Computed values

crystal & symmetry & case & method & remark & result & expt. \\
\hline
spinel GeSi2N4 & - & at p = 2.5 GPa & r2SCAN & - & lattice constant a 7.865 Å; mass per unit volume 5.046 g/cm^3; mean nearest-neighbour (NN) spacing 1.865 Å; distance from silicon to the closest atom in its first coordination shell 1.880 Å; longest Si bond length in the first coordination shell 1.880 Å; volume change -0.840 % & - \\
Ga4Al2BAs7 & R3m & - & r2SCAN & doubtful: the gap is so narrow that the bands may be inverted & hole eff. mass (directional harmonic avg.) 0.145 m₀ & - \\
KInS2 & R-3m & - & SOGGA & - & softest optical mode frequency at q = 0 (negative if unstable) 97.56 cm^-1 & - \\
BaZnGa & P4/nmm & - & HISS & - & calculated energy gap 0.00 eV & - \\
ilmenite-type manganese metagermanate & R-3 & - & HSE06 & - & calculated Eg^dir 3.734 eV; maximum atom-resolved spin moment 4.357 μ_B & ordered moment 4.6 μB (for Mn, at 4.2 K, by neutron diffraction, on a powder) \\
Cd5ZnS4Se2 & P3m1 & - & Stillinger-Weber (force field) & - & softest optical mode frequency at q = 0 (negative if unstable) 40.00 cm^-1 & - \\
TiRhAg2 & I4/mmm & - & PBEsol & - & softest optical mode frequency at q = 0 (negative if unstable) 76.09 cm^-1 & - \\
SrMgLaIn & P4mm & - & PET-MAD-S 1.6 (machine-learned potential) & - & Hill-averaged shear modulus GH 15.02 GPa; Hill-averaged Young's modulus 38.97 GPa; elastic stiffness constant C11 40.39 GPa; elastic stiffness constant C12 28.78 GPa; elastic stiffness constant C13 26.41 GPa; elastic stiffness constant C33 44.58 GPa & - \\
chalcopyrite ZnSiAs2 & I-42d & - & vdW-DF-cx & - & calculated energy gap 0.95 eV & band gap 1.7 eV (chalcopyrite, 298 K) \\
rhenium diboride & R-3m & - & r2SCAN & - & softest optical mode frequency at q = 0 (negative if unstable) 88.41 cm^-1 & - \\
Cd3HgSe4 & Cm & - & PBEsol & - & highest Γ-point phonon frequency of the simulation cell 182.6 cm^-1; enthalpy of mixing ΔH_mix from the P63mc end members CdSe and HgSe 2.683 meV/atom & - \\
ZrV2C2 & R-3m & - & vdW-DF3-opt1 & - & electronic density of states near the Fermi level (within about 0.2 eV) 0.441 states/eV per atom & - \\
In3AlN4 & R3m & - & HSE06 & - & calculated energy gap 1.13 eV & - \\
HfZr2SiC4 & P3m1 & +1.5% biaxial strain in the (11-20) plane, other dimensions held & r2SCAN & - & calculated energy gap 0.93 eV & - \\
cadmium hafnate & R-3 & fixed MgHfO3 cell & r2SCAN & without LO-TO splitting & maximum zone-center phonon frequency (no LO-TO splitting) 762 cm^-1 & - \\
Ti3Ta6MoW2 & Immm & - & PET-OMAD-S (machine-learned potential) & - & Hill-averaged shear modulus GH 41.77 GPa; Hill-averaged Young's modulus 115.7 GPa; highest Γ-point phonon frequency of the simulation cell 222.9 cm^-1; enthalpy of mixing ΔH_mix from the Immm end members TiTa2Mo and TiTa2W 0.883 meV/atom; Poisson's ratio (Hill) 0.385; polycrystalline longitudinal sound velocity 4.001 km/s & - \\
4H-tin(IV) sulfide & - & - & PBEsol+D3 & - & calculated energy gap 1.19 eV & band gap 2.22 eV (4-layer polytype, optical absorption) \\
antifluorite dimagnesium silicide & - & +2% (001) biaxial strain & PBEsol & - & softest optical mode frequency at q = 0 (negative if unstable) 238.9 cm^-1 & - \\
Ca2PbTe3 & Immm & - & PBEsol & - & highest Γ-point phonon frequency of the simulation cell 189.2 cm^-1 & - \\
beryllium selenide & P4_2/mnm & [001] axis strained uniaxially by -2% & PBEsol & without LO-TO splitting & maximum zone-center phonon frequency (no LO-TO splitting) 581 cm^-1 & BeSe (F-43m): highest zone-centre phonon 501 cm⁻¹ (film, Raman scattering) \\
Ag3BiTe4 & C2/m & - & MACE-MPA-0 (machine-learned potential) & without LO-TO splitting & maximum zone-center phonon frequency (no LO-TO splitting) 148 cm^-1 & - \\
Na3Ag3Sb2 & R-3m & - & r2SCAN & - & calculated energy gap 0.57 eV & - \\
Cs2AgTaSe4 & Fddd & - & PET-MAD-S 1.6 (machine-learned potential) & - & formation energy per atom -1.15 eV per atom & - \\
divanadium hydride & I4_1/amd & - & PBEsol & - & ab-plane electron-phonon resistivity at room temperature 21.55 μΩ cm; phonon-limited resistivity along the c axis at room temperature 32.10 μΩ cm; e-ph coupling constant 0.620; mean free path le of conduction electrons at room temperature 3.706 nm & - \\